{"compound": "TlInSn2Bi2", "space_group": "Pc", "method": "PET-OMat-S (machine-learned potential)", "atomic volume [Å^3/atom]": 30.3}
{"compound": "Fe1 Ga1 Mn1 V1", "space_group": "F-43m", "method": "PBEsol+DMFT", "maximum PM-phase persistent d-shell moment [μ_B]": 0.685, "largest instantaneous d-electron local moment [μ_B]": 2.037, "ratio of the quasiparticle effective mass to the band mass": 1.623}
{"compound": "As1 Os1 P1", "space_group": "P2/m", "method": "HSE06", "theoretical lowest direct band-gap energy E_dir [eV]": 1.680}
{"compound": "Mo3 Ta4", "space_group": "I4mm", "method": "PET-OMAD-S (machine-learned potential)", "θ_D from elastic constants [K]": 272.9}
{"compound": "Cu1 Hf5 Mn4", "space_group": "P4/mmm", "method": "MACE-MPA-0 (machine-learned potential)", "atomic volume [Å^3/atom]": 16.2}
{"compound": "Ga1 Mg1 Ni1 O4", "space_group": "Imma", "method": "r2SCAN", "lattice parameter a [Å]": 5.830, "b-axis lattice constant [Å]": 5.905, "length of lattice vector c [Å]": 8.023, "density [g/cc]": 5.212, "average nearest-neighbor distance [Å]": 1.894, "shortest Mg nearest-neighbour distance [Å]": 2.025}
{"compound": "gamma-Ba4Ta2O9", "space_group": "P6_3/m", "system": "under uniaxial strain of +1.2% in the [1-100] direction", "method": "r2SCAN", "lattice parameter a [Å]": 6.145, "length of lattice vector c [Å]": 16.45, "density [g/cc]": 6.567, "average nearest-neighbor distance [Å]": 2.152, "shortest Ta nearest-neighbour distance [Å]": 1.892, "d_max from Ta to its first coordination shell [Å]": 1.895, "lab value": "unstrained Ba4Ta2O9 (P63/m): a = 6.189, c = 16.128 Å (diffraction)"}
{"compound": "Cu2 In1 Mn6", "space_group": "Immm", "method": "SOGGA11", "remark": "not the ground state; doubtful", "near-Fermi-level density of states (DOS, window half-width ≈ 0.2 eV) [states/eV per atom]": 0.960}
{"compound": "Pb4SnSTe4", "space_group": "I4/mmm", "system": "-1.6% uniaxial strain along [001]", "method": "PET-OMAD-S (machine-learned potential)", "atomic volume [Å^3/atom]": 31.2}
{"compound": "S1 Se4 Te1 Zn6", "space_group": "P3m1", "method": "HSE06@PBE", "theoretical energy band gap [eV]": 1.29}
{"compound": "C1 O2", "space_group": "Pnma", "method": "HSE06+D3", "CBM effective mass [m_e]": 0.73}
{"compound": "TiCu6Al5", "space_group": "Cmmm", "method": "r2SCAN", "remark": "doubtful: the k-mesh, or the interpolation on it, may be too coarse", "lattice parameter a [Å]": 4.046, "b-axis lattice constant [Å]": 12.28, "length of lattice vector c [Å]": 6.365}